First-principles data

When LaYAl₂S₆ in R32 ((0001) in-plane biaxial strain of -2.4%) is calculated with CHGNet 0.3.0 (machine-learned potential), the mean atomic volume is 20.0 Å3/atom.
When Gd6Co6AsP16 in I-43m is calculated with PBE+U, the highest spin magnetic moment among all atomic sites is 6.890 μB.
We ran DFT-LDA on CsCl-type TiAu (remark: doubtful) and found that its stiffness matrix element C11 is 160.1 GPa, its stiffness matrix element C12 is 181.5 GPa and its stiffness matrix element C44 is 57.71 GPa.
When fluorite-type CoSi₂ is calculated with SevenNet-l3i5 (machine-learned potential), the mean atomic volume is 12.9 Å3/atom. As measured, CoSi2 (Fm-3m) has a volume of 12.87 Å³/atom (diffraction).